We ran PBEsol+SOC on Cs2WBr6 [Fm-3m, #225] and found that its computed band gap is 0.0 eV.
When CaSiF6 [R-3, #148] (+2% uniaxial strain parallel to [0001]) is calculated with DFT (r2SCAN) (remark: doubtful: it relaxed to a cell whose proportions differ from the given one's by over 8%), the computed band gap is 8.7 eV.
When C6Br6 [P21/c] is calculated with GW (G₀W₀@r2SCAN), the computed band gap is 4.8 eV.
We ran r2SCAN-L on Sr4N2BrI [R-3m, #166] and found that its computed band gap is 2.1 eV.
When cubic CaVO3 [Pm-3m] (on the lattice of SrVO3) is calculated with WC, the computed band gap is 0.0 eV.
When C6H11NSe5 [P1] (at 2 GPa) is calculated with HSE06+D3, the computed band gap is 2.3 eV.
We ran DFT (PBEsol) on CdAl2O4 [Imma, #74] and found that its computed band gap is 2.1 eV.
When Ga4Al4Se7S [P3m1] (at 3 GPa) is calculated with DFT (LDA), the computed band gap is 0.8 eV.
When Cr2Co3Ir3 [Fmmm, #69] (+0.75% uniaxial strain parallel to [100]) is calculated with PBEsol+DMFT, the computed band gap is 0.0 eV.
We ran GW (G₀W₀@HSE06) on N [R-3c] and found that its computed band gap is 14.1 eV. When N2 (Pa-3) is measured, the optical gap is 8.5 eV (film, 6 K, VUV absorption).
When Ag8Cd [I4/mmm, #139] is calculated with DFT (PBEsol), the computed band gap is 0.0 eV.
We ran hybrid DFT (HSE06) on Mg3PtAu2 [P4/mmm] and found that its computed band gap is 0.0 eV.
When Ba3V2O8 [R-3m, #166] is calculated with DFT (r2SCAN), the computed band gap is 4.2 eV. As measured, it has a band gap of 3.8 eV (powder, diffuse reflectance).
When Cs2NiBrCl5 [I4mm] (+2.4% biaxial strain in the (001) plane) is calculated with hybrid DFT (HSE06), the computed band gap is 1.7 eV.
When Zr2SiC [P6_3/mmc, #194] (in the unit cell of Zr2GaC) is calculated with MS-PBEl, the computed band gap is 0.0 eV.
When Ti2WAl2 [C2/m] (-1.2% biaxial strain in the (001) plane) is calculated with hybrid DFT (HSE06), the computed band gap is 0.0 eV.